DFT results

As measured, SiS2 (Ibam) has a = 5.564 Å (structure determination, on the paper's own axes). As measured, unstrained SiS2 (Ibam) has a density of 2020 kg/m³ (298 K). Within PBE+D3(BJ), orthorhombic silicon disulfide (+0.8% equibiaxial strain in (001)) is found to have a lattice parameter a of 5.450 angstrom, a unit cell dimension b of 9.640 angstrom, a c-axis length of 5.526 angstrom, a ρ of 2.109 g/cm³, an average nearest-neighbor distance of 2.142 angstrom and a shortest Si–X distance (X in the first shell) of 2.142 angstrom. Experimentally, unstrained InSe (P-6m2) has a = 4.005, c = 16.64 Å (X-ray diffraction). Experimentally, unstrained InSe (phase not stated) has a density of 5560 kg/m³. epsilon-indium monoselenide (-2% equibiaxial strain in (0001)) was studied in PBE+D3(BJ), where its lattice parameter a equals 3.944 angstrom, its c-axis length equals 16.80 angstrom, its ρ equals 5.688 g/cm³, its average nearest-neighbor distance equals 2.637 angstrom, its shortest In–X distance (X in the first shell) equals 2.637 angstrom and its maximum first-shell bond length around indium equals 2.777 angstrom. Experiment gives CuZr2 (I4/mmm) a = 3.22, c = 11.183 Å (diffraction). Within DFT-PBE, tetragonal CuZr2 (I4/mmm, no. 139) is found to have a lattice parameter a of 3.234 angstrom, a c-axis length of 11.19 angstrom, a ρ of 6.981 g/cm³ and an average nearest-neighbor distance of 2.865 angstrom. orthorhombic ordered Mg0.5Zn0.5S0.75Se0.25 (Amm2, no. 38) (+2% equibiaxial strain in (100)) was studied in DFT-PBE, where its lattice parameter a equals 3.921 angstrom, its unit cell dimension b equals 8.149 angstrom, its c-axis length equals 11.54 angstrom, its ρ equals 3.193 g/cm³, its average nearest-neighbor distance equals 2.432 angstrom and its shortest S–X distance (X in the first shell) equals 2.396 angstrom. monoclinic ordered Sn0.25Ge0.25Si0.5O2 (P2/m, no. 10) (-2.4% equibiaxial strain in (001)) was studied in DFT-PBE, where its lattice parameter a equals 4.334 angstrom, its unit cell dimension b equals 2.823 angstrom, its c-axis length equals 9.156 angstrom, its ρ equals 5.568 g/cm³, its average nearest-neighbor distance equals 1.835 angstrom and its shortest Ge–X distance (X in the first shell) equals 1.881 angstrom. monoclinic ordered Sn0.375Ge0.625 (Cm, no. 8) was studied in DFT-r2SCAN, where its lattice parameter a equals 15.87 angstrom, its unit cell dimension b equals 4.233 angstrom, its c-axis length equals 7.354 angstrom, its ρ equals 5.450 g/cm³, its average nearest-neighbor distance equals 2.561 angstrom and its lattice parameter β (conventional cell) equals 117.5 °. Within DFT-PBEsol, SnSiO4 (P2) is found to have a lattice parameter a of 5.752 angstrom, a unit cell dimension b of 4.985 angstrom, a c-axis length of 9.319 angstrom, a ρ of 3.931 g/cm³, an average nearest-neighbor distance of 1.716 angstrom and a lattice parameter β (conventional cell) of 91.78 °. Within DFT-r2SCAN, monoclinic ZrVC2 (C2/m, no. 12) ([100] axis strained uniaxially by -0.8%) is found to have a lattice parameter a of 10.33 angstrom, a unit cell dimension b of 3.158 angstrom, a c-axis length of 5.456 angstrom, a ρ of 6.290 g/cm³, an average nearest-neighbor distance of 2.171 angstrom and a shortest C–X distance (X in the first shell) of 2.127 angstrom. Within DFT-r2SCAN, CoPt2NiGe4 (Pm) (+1.6% uniaxial strain along [100]) is found to have a lattice parameter a of 5.507 angstrom, a unit cell dimension b of 3.550 angstrom, a c-axis length of 6.040 angstrom, a ρ of 11.23 g/cm³, an average nearest-neighbor distance of 2.383 angstrom and a shortest Pt–X distance (X in the first shell) of 2.486 angstrom. Within DFT-r2SCAN, cubic LaAgO3 (Pm-3m, no. 221) (pressure: 15 GPa) is found to have a lattice parameter a of 3.959 angstrom, a ρ of 7.890 g/cm³, an average nearest-neighbor distance of 2.143 angstrom, a shortest Ag–X distance (X in the first shell) of 1.979 angstrom, a maximum first-shell bond length around silver of 1.979 angstrom and a volumetric strain of -7.307 %. Within DFT-r2SCAN, monoclinic ordered CdSe0.8Te0.2 (C2/m, no. 12) (pressure: 0.5 GPa) is found to have a lattice parameter a of 13.55 angstrom, a unit cell dimension b of 4.057 angstrom, a c-axis length of 10.01 angstrom, a ρ of 6.981 g/cm³, an average nearest-neighbor distance of 2.794 angstrom and an avg. NN distance at the Cd site (6 neighbors) of 2.883 angstrom. Experimentally, unstrained BaTiO3 (P4mm) has a = 4.01 Å and a density of 6.017 g/cm³. Within DFT-PBEsol, tetragonal barium titanate (+1.5% equibiaxial strain in (001)) is found to have a lattice parameter a of 4.019 angstrom, a c-axis length of 3.970 angstrom, a ρ of 6.039 g/cm³, an average nearest-neighbor distance of 2.108 angstrom, a shortest O–X distance (X in the first shell) of 1.863 angstrom and a maximum first-shell bond length around oxygen of 2.012 angstrom. Within DFT-PBE, orthorhombic In3As2Sb (Imm2, no. 44) ([100] axis strained uniaxially by -2%) is found to have a lattice parameter a of 4.396 angstrom, a unit cell dimension b of 13.45 angstrom, a c-axis length of 6.393 angstrom, a ρ of 5.412 g/cm³, an average nearest-neighbor distance of 2.706 angstrom and a shortest Sb–X distance (X in the first shell) of 2.820 angstrom. Within DFT-PBE, monoclinic Ir3Ni5Ge2Si6 (Pm, no. 6) (-1% equibiaxial strain in (001)) is found to have a lattice parameter a of 5.237 angstrom, a unit cell dimension b of 3.447 angstrom, a c-axis length of 11.95 angstrom, a ρ of 9.112 g/cm³, an average nearest-neighbor distance of 2.341 angstrom and a shortest Ni–X distance (X in the first shell) of 2.277 angstrom. Within DFT-PBEsol, orthorhombic AgCu3O2 (Cmce, no. 64) is found to have a lattice parameter a of 5.730 angstrom, a ρ of 6.610 g/cm³, an average nearest-neighbor distance of 1.874 angstrom, a shortest Cu–X distance (X in the first shell) of 1.818 angstrom and a maximum first-shell bond length around copper of 1.818 angstrom. Within DFT-PBEsol, rhombohedral ordered CdSe0.5Te0.5 (R-3m, no. 166) is found to have a lattice parameter a of 4.093 angstrom, a c-axis length of 20.44 angstrom, a ρ of 7.249 g/cm³, an average nearest-neighbor distance of 2.879 angstrom, a shortest Cd–X distance (X in the first shell) of 2.844 angstrom and a maximum first-shell bond length around cadmium of 2.985 angstrom. Within DFT-PBEsol, tetragonal SrPbRu2O6 (I-42m, no. 121) (-1% equibiaxial strain in (110)) is found to have a lattice parameter a of 5.496 angstrom, a c-axis length of 7.854 angstrom, a ρ of 8.301 g/cm³, an average nearest-neighbor distance of 2.076 angstrom, a shortest O–X distance (X in the first shell) of 1.963 angstrom and a maximum first-shell bond length around oxygen of 1.999 angstrom. monoclinic ordered ZnGa0.5Al1.5O4 (Cm, no. 8) (+0.75% equibiaxial strain in (001)) was studied in DFT-PBE, where its lattice parameter a equals 17.48 angstrom, its unit cell dimension b equals 3.141 angstrom, its c-axis length equals 5.361 angstrom, its ρ equals 4.647 g/cm³, its average nearest-neighbor distance equals 1.925 angstrom and its shortest Al–X distance (X in the first shell) equals 1.757 angstrom. In the lab, CoB (Pnma) shows a = 5.25, b = 3.042, c = 3.956 Å (powder X-ray diffraction, on the paper's own axes). In the lab, unstrained CoB (orthorhombic, Pnma) shows a density of 7.32 g/cm³. orthorhombic cobalt monoboride (Pnma, no. 62) ([100] axis strained uniaxially by -3.6%) was studied in DFT-PBEsol, where its lattice parameter a equals 4.912 angstrom, its unit cell dimension b equals 3.094 angstrom, its c-axis length equals 3.930 angstrom, its ρ equals 7.758 g/cm³, its average nearest-neighbor distance equals 1.953 angstrom and its shortest B–X distance (X in the first shell) equals 1.871 angstrom. Within DFT-PBEsol, cubic BaCaFeH6 (F-43m, no. 216) is found to have a lattice parameter a of 7.438 angstrom, a ρ of 3.863 g/cm³ and an average nearest-neighbor distance of 1.835 angstrom. Within PBE+U, orthorhombic ScFeF5 (Cmcm, no. 63) is found to have a lattice parameter a of 3.933 angstrom, a unit cell dimension b of 10.43 angstrom and a c-axis length of 10.14 angstrom. BaSrFeH6 (F-43m) was studied in DFT-PBEsol, where its lattice parameter a equals 7.594 angstrom, its ρ equals 4.351 g/cm³ and its average nearest-neighbor distance equals 1.852 angstrom. Within DFT (LDA), tetragonal BaTiV2O8 (I-4m2, no. 119) is found to have a lattice parameter a of 7.197 angstrom, a c-axis length of 6.039 angstrom, a ρ of 4.407 g/cm³, an average nearest-neighbor distance of 1.813 angstrom, a shortest Ti–X distance (X in the first shell) of 2.113 angstrom and a maximum first-shell bond length around titanium of 2.204 angstrom. In experiments on Co (fcc (β), Fm-3m), a = 3.55 Å (293 K). In experiments on Co (α, fcc, Fm-3m), the density is 8.7 g/cm³ (high-temperature phase). Within DFT-r2SCAN, Co (Fm-3m) (no spin) is found to have a lattice parameter a of 3.412 angstrom, a ρ of 9.856 g/cm³ and an average nearest-neighbor distance of 2.413 angstrom. Within DFT-PBEsol, orthorhombic Mn3FePd3Ni (Imm2, no. 44) ([100] axis strained uniaxially by +3%) (remark: not the ground state) is found to have a lattice parameter a of 4.042 angstrom, a unit cell dimension b of 3.944 angstrom, a c-axis length of 13.64 angstrom, a ρ of 9.142 g/cm³, an average nearest-neighbor distance of 2.582 angstrom and a shortest Mn–X distance (X in the first shell) of 2.573 angstrom. When TiAl (tetragonal P4/mmm) is measured, a = 2.831, c = 4.067 Å (phase in multiphase Ta-doped Ti-Al alloy, XRD Rietveld refinement). When TiAl (γ, P4/mmm) is measured, the density is 3.83 g/cm³. Within DFT-PBE, γ-titanium aluminide (P4/mmm, no. 123) is found to have a lattice parameter a of 2.825 angstrom, a c-axis length of 4.066 angstrom, a ρ of 3.830 g/cm³ and an average nearest-neighbor distance of 2.825 angstrom. Within DFT-PBE, rhombohedral ordered In0.4Al0.6N (R-3m, no. 166) (+2.4% equibiaxial strain in (0001)) is found to have a lattice parameter a of 3.131 angstrom, a c-axis length of 37.70 angstrom, a ρ of 5.925 g/cm³, an average nearest-neighbor distance of 2.161 angstrom, a shortest N–X distance (X in the first shell) of 2.117 angstrom and a maximum first-shell bond length around nitrogen of 2.323 angstrom. Within DFT (LDA), orthorhombic TaVS5 (Pmm2, no. 25) is found to have a lattice parameter a of 4.586 angstrom, a unit cell dimension b of 8.204 angstrom, a c-axis length of 7.402 angstrom, a ρ of 4.677 g/cm³, an average nearest-neighbor distance of 2.283 angstrom and a shortest V–X distance (X in the first shell) of 2.165 angstrom. When unstrained LaMn2Ge2 (ThCr2Si2 type, I4/mmm) is measured, a = 4.198, c = 10.985 Å (powder, X-ray diffraction). Within DFT-PBE, tetragonal LaMn2Ge2 (I4/mmm, no. 139) (-3% equibiaxial strain in (001)) is found to have a lattice parameter a of 3.934 angstrom, a c-axis length of 11.55 angstrom, a ρ of 7.322 g/cm³, an average nearest-neighbor distance of 2.571 angstrom, a shortest La–X distance (X in the first shell) of 3.144 angstrom and a maximum first-shell bond length around lanthanum of 3.494 angstrom. hexagonal ordered Ba0.5Sr0.5Au5 (P6/mmm, no. 191) ([0001] axis strained uniaxially by -0.8%) was studied in DFT-PBEsol (remark: doubtful: the k-mesh, or the interpolation on it, may be too coarse), where its lattice parameter a equals 5.652 angstrom, its c-axis length equals 9.100 angstrom, its average nearest-neighbor distance equals 2.872 angstrom, its shortest Au–X distance (X in the first shell) equals 2.790 angstrom and its maximum first-shell bond length around gold equals 2.826 angstrom. As measured, Ge3N4 (Fd-3m) has a = 8.213 Å (powder, X-ray diffraction) and a density of 6.57 g/cm³ (γ, spinel). Within DFT-PBE, spinel germanium nitride is found to have a lattice parameter a of 8.314 angstrom, a ρ of 6.332 g/cm³ and an average nearest-neighbor distance of 1.945 angstrom. orthorhombic TaNi3Cu3Ga (Pmmm, no. 47) ([100] axis strained uniaxially by -0.8%) was studied in DFT-PBEsol, where its lattice parameter a equals 3.648 angstrom, its unit cell dimension b equals 3.849 angstrom, its c-axis length equals 6.836 angstrom, its ρ equals 10.68 g/cm³, its average nearest-neighbor distance equals 2.486 angstrom and its shortest Ga–X distance (X in the first shell) equals 2.478 angstrom.